tetragonal GaAl$_{2}$P$_{3}$ (I$\bar{4}$m2, tetragonal) was studied in PBEsol, where its low-frequency dielectric constant equals 11.
Within PBEsol, calcite-type zinc carbonate (P = 5 GPa) is found to have a low-frequency dielectric constant of 9. As measured, ZnCO3 (R-3c) at ambient pressure has a static permittivity of 9.58 (powder, coaxial line at 900 MHz).
Within PBEsol, HfNiSi (F-43m) (-3% biaxial strain in the (001) plane) (remark: doubtful) is found to have a low-frequency dielectric constant of 24.
orthorhombic SnGeO$_{4}$ (Cmmm, orthorhombic) ((001) biaxial strain, ε = -2%) was studied in PBEsol (remark: doubtful), where its low-frequency dielectric constant equals 13.